According to AM05, lithium gallate (LiGaO2) [No. 33] has an effective isotropic shear modulus μ of 47.2 GPa, an isotropic modulus of elasticity E of 120 GPa, an orientation-averaged Poisson's ratio of 0.268, a second-order elastic constant C11 of 165 GPa, a second-order elastic constant C12 of 65.5 GPa and a second-order elastic constant C13 of 49.2 GPa.
According to SCAN, rock salt barium telluride [No. 225] has a formation enthalpy of -2.04 eV per atom. Experiment gives it a formation enthalpy of -269.6 kJ/mol.
According to HSE06+D3, Ag2MoO4 [Fd-3m] (remark: D3 may have made this false; without LO-TO splitting) has a highest phonon wavenumber at q = 0 (without LO–TO splitting) of 925 cm^-1. In experiments on it, the highest zone-centre phonon is 873 cm⁻¹ (powder, micro-Raman).
According to DFT (LDA), ZnCr2O4 [Fd-3m] has an optical dielectric constant of 7.16.
According to G0W0@r²SCAN, plus r²SCAN's shift by spin-orbit coupling, Cd4As2Br3 [No. 205] (geometry optimized at the r²SCAN+rVV10 level) has a calculated direct band gap of 2.12 eV.
According to SCAN, Ba4Ru3O10 [No. 64] has a volume of 14.7 Å^3/atom.
At the BEEF-vdW level, zircon-type yttrium orthovanadate (remark: without LO-TO splitting) shows a highest phonon wavenumber at q = 0 (without LO–TO splitting) of 869 cm^-1. In experiments on it, the highest zone-centre phonon is 891.1 cm⁻¹ (Raman).
According to r²SCAN0, beta-strontium cyanamide has a formation enthalpy of -0.97 eV per atom. Experiment gives SrCN2 (phase not stated) a formation enthalpy of -72.5 kcal/mol (298 K).